DFT results

PBEsol+DMFT run on AgCrTiS4 in I212121 finished: largest long-lived d-shell local moment in the paramagnetic state = 3.063 Bohr magnetons, largest unscreened (instantaneous) d-shell local moment = 3.287 Bohr magnetons
HSE06 run on C15 TaV2, Zn_V, 1 in 16 (remark: doubtful: it includes the strain energy of another functional's geometry) finished: ΔE_sub = 0.0 eV
optB88-vdW run on ceria (CeO2) in Fm-3m, (111) surface, 6.2 Å film finished: calculated E_g (direct) = 1.163 eV [measured: bulk CeO2 (cubic fluorite, Fm-3m): smallest direct gap 3.27 eV (powder, UV-vis absorption)]
HSE06+D3(BJ) run on WVS3Se in P3m1 finished: N(E) within ~0.4 eV of E_F = 0.077 states/eV per atom, spin polarisation of the electronic states near the Fermi level = -17.33 %, largest on-site spin moment = 1.055 Bohr magnetons